First-principles data

Formula, Symmetry, System, measured, Method, Average volume per atom [Å3/atom]
fluorite-type lanthanum dihydride, -, +0.75% axial strain in the [001] direction, unstrained LaH2 (Fm-3m): volume = 15.00 Å³/atom (diffraction), DFT-PBE, 15
rhombohedral bismuth manganese scandium oxide BiMn2ScO6, R3, "biaxial ε_∥ = -1.6%, (0001) plane", -, LDA+U, 11